manganese gallium vanadium selenide (Mn₃GaVSe₈) (space group R3m, No. 160) ((0001) plane strained biaxially by +1%, remaining dimensions unchanged) was studied in GGA-PBEsol (remark: doubtful), where its net magnetic moment equals 0.49 μB per atom.
Within TASK, wurtz-stannite Cu₂MnSiSe₄ is found to have a net magnetic moment of 0.62 μB per atom.
manganese tantalum niobium oxide (Mn₄TaNbO₉) (space group P3c1, No. 158) (with the lattice vectors of Mg₄TaNbO₉) was studied in GGA-PBEsol, where its net magnetic moment equals 1.33 μB per atom.
oxygen (space group P4₁2₁2, No. 92) (at 6 GPa) was studied in PBEsol+D3, where its net magnetic moment equals 0.97 μB per atom.
La₂MnZnAs₂S₂ (space group P4̄m2, No. 115) (-0.5% equibiaxial strain in (100)) was studied in GGA-PBEsol, where its net magnetic moment equals 0.00 μB per atom.
Within GGA-PBEsol, PtCuF4 (space group Immm) (+3% uniaxial strain along [100]) is found to have a net magnetic moment of 0.09 μB per atom.
Within GGA-PBEsol, the Zr-Ni compound ZrNi₇ (space group P6̄m2, No. 187) (with the lattice vectors of NbNi₇) is found to have a net magnetic moment of 0.14 μB per atom.
FeO₂Br (space group C2/m, No. 12) was studied in r²SCAN, where its net magnetic moment equals 0.00 μB per atom.
Within r²SCAN, Ti2FeCoSb2 (space group R3m) (remark: doubtful) is found to have a net magnetic moment of 0.17 μB per atom.
the Au-Bi-Co-In compound AuBiCo₆In₄ (space group P3m1, No. 156) was studied in GGA-PBEsol, where its net magnetic moment equals 0.50 μB per atom.
the Ti-Nb-Co-Al compound Ti₂Nb₂CoAl₇ (space group Imm2, No. 44) was studied in MS0, where its net magnetic moment equals 0.13 μB per atom.
Within HSE06, CuGeF₄ (space group C2/c, No. 15) (at 3 GPa) is found to have a net magnetic moment of 0.17 μB per atom.
Within WC, Heusler Co2MnGa (space group Fm-3m) is found to have a net magnetic moment of 1.02 μB per atom. Experiment gives it a saturation moment per atom of 1.012 μB (L21 full Heusler (Cu2MnAl type), magnetometry).
Within HSE03, Cr3NbHf2N6 (space group P3m1) is found to have a net magnetic moment of 0.66 μB per atom.
the Mo-Pt-Ag-Al compound MoPtAgAl (space group F4̄3m, No. 216) was studied in r²SCAN, where its net magnetic moment equals 0.42 μB per atom.
the U-Pt-Sn compound U₂Pt₂Sn (space group P4/mbm, No. 127) (applied [100]–[001] shear of +4.5%) was studied in r²SCAN, where its net magnetic moment equals 0.97 μB per atom.
Within HISS, the Mn-Co-Pt-Ni compound MnCo₃Pt₂Ni₂ (space group P4̄m2, No. 115) (at 4 GPa) is found to have a net magnetic moment of 1.52 μB per atom.
Within WC, the Cr-Pt compound CrPt₇ (space group I4/mmm, No. 139) (uniaxial strain ε = +3% along [001]) is found to have a net magnetic moment of 0.33 μB per atom.
the Fe-Co-Ga compound Fe₄CoGa₅ (space group P4/mmm, No. 123) was studied in r²SCAN, where its net magnetic moment equals 0.86 μB per atom.
Within GGA-PBEsol, the Fe-Co-Pd compound FeCo₅Pd (space group R3m, No. 160) (uniaxial strain ε = -2.4% along [112̄0]) is found to have a net magnetic moment of 1.58 μB per atom.
the Co-In-Ni compound Co₅In₂Ni (space group R3m, No. 160) ((101̄0) plane strained biaxially by +2%, remaining dimensions unchanged) was studied in HISS (remark: doubtful: the cells may be in different spin or electronic states, so their differences needn't come from the stated change), where its net magnetic moment equals 1.32 μB per atom.
Within SCAN, hexagonal perovskite cesium vanadium trichloride is found to have a net magnetic moment of 0.60 μB per atom.
Within GGA-PBEsol, L10 iron platinum (space group P4/mmm, No. 123) (applied [110]–[001] shear of +3%) is found to have a net magnetic moment of 1.60 μB per atom. When unstrained FePt (P4/mmm) is measured, the net moment is 1.7 μB/atom.
the Ti-Co-Fe compound TiCoFe₄ (space group F4̄3m, No. 216) was studied in r²SCAN (remark: doubtful), where its net magnetic moment equals 1.75 μB per atom.